{"compound": "Hf2MoC3", "space_group": "P63mc", "system": "uniaxially strained by +3% along [11-20]", "method": "PBEsol", "a-axis lattice constant [Å]": 3.528, "c [Å]": 15.50, "calculated density [g/cc]": 9.475, "⟨dNN⟩ [Å]": 2.053, "shortest bond length from Hf to its first coordination sphere [Å]": 2.120, "first-shell Hf bond distance (max.) [Å]": 2.293}
{"compound": "VCo2NiSi2", "space_group": "Pmn21", "method": "PBE", "a-axis lattice constant [Å]": 3.638, "unit-cell edge length b [Å]": 5.671, "c [Å]": 6.839, "calculated density [g/cc]": 6.678, "⟨dNN⟩ [Å]": 2.324, "shortest bond length from V to its first coordination sphere [Å]": 2.516}
{"compound": "hexagonal InGaO3", "space_group": "P63/mmc", "method": "LDA", "a-axis lattice constant [Å]": 3.300, "c [Å]": 11.95, "calculated density [g/cc]": 6.854, "⟨dNN⟩ [Å]": 1.974, "shortest bond length from Ga to its first coordination sphere [Å]": 1.905, "first-shell Ga bond distance (max.) [Å]": 1.943, "measured": "a = 3.31, c = 12.039 Å (diffraction)"}
{"compound": "Ho2HfV2Ga6", "space_group": "Pmmn", "method": "PBE", "a-axis lattice constant [Å]": 5.570, "unit-cell edge length b [Å]": 9.091, "c [Å]": 7.972}